First-principles data

vanadium(III) bromide (No. 15) by r2SCAN+U+rVV10 → atomic volume 28.3 Å³ per atom
Mg2 Pt2 Zn1 (No. 139) by DFT (r2SCAN) → atomic volume 15.8 Å³ per atom
Co1 Fe1 Ge1 Li1 (No. 216), spin-paired calculation by DFT (r2SCAN) → ρ_calc 7.49 g/cc, cohesive energy 3.53 eV per atom, total DOS at the Fermi energy 1.50 per eV per atom
Cs1 Nb1 Se6 W2 (No. 189) by hybrid DFT (HSE06) → calculated direct band gap 1.58 eV
Li2 Ni1 O4 Ti1 (No. 74) by DFT (PBE) → enthalpy of formation -2.10 eV per atom
WFeB (P-62m) by DFT (PBE) → ρ_calc 13.21 g/cc, signed distance to the hull of all other phases (positive above) 17 meV per atom, cohesive energy 6.88 eV per atom, total DOS at the Fermi energy 0.44 per eV per atom
Cd4OF6 (P42/nmc) by DFT (r2SCAN) → ρ_calc 6.31 g/cc, signed distance to the hull of all other phases (positive above) -4 meV per atom, cohesive energy 3.40 eV per atom
Ag1 Cu3 Te4 Zr1 (No. 215) by DFT (r2SCAN) → atomic volume 27.0 Å³ per atom
Fe1 O4 Ru1 (No. 65) by DFT (r2SCAN) → enthalpy of formation -1.33 eV per atom
Ga1 Si1 Sr1 (No. 187) by DFT (PBE) → ρ_calc 4.24 g/cc, signed distance to the hull of all other phases (positive above) -26 meV per atom, cohesive energy 3.39 eV per atom, total DOS at the Fermi energy 0.37 per eV per atom
Ac1 O6 Rb1 Ti2 (No. 20) by DFT (r2SCAN) → net spin moment 0.00 μB/atom
Ag3 Sb1 (No. 59) by DFT (r2SCAN) → enthalpy of formation 0.04 eV per atom [measured: formation enthalpy = 0.841 kJ/mol (extrapolated from 350–500 K, at 298 K, by a solid-state galvanic cell)]
La3 N1 Se3 (No. 62) by DFT (r2SCAN) → ρ_calc 5.89 g/cc, signed distance to the hull of all other phases (positive above) -13 meV per atom, cohesive energy 5.68 eV per atom
stannous bromide (No. 141) by r2SCAN+rVV10 → ρ_calc 4.45 g/cc, signed distance to the hull of all other phases (positive above) 68 meV per atom, cohesive energy 2.91 eV per atom [measured: SnBr2 (Pnma): density = 4.92 g/cm³, cohesive energy = 193 kcal/mol, or 2.79 eV per atom (298 K)]
ordered In0.5Ga0.5Te (No. 8) by DFT (r2SCAN) → net spin moment 0.00 μB/atom
Fe1 P1 S1 (No. 14) by Slack's formula on r2SCAN's elastic constants → Slack-model lattice thermal conductivity κ_L at room temperature 65.8 W m-1 K-1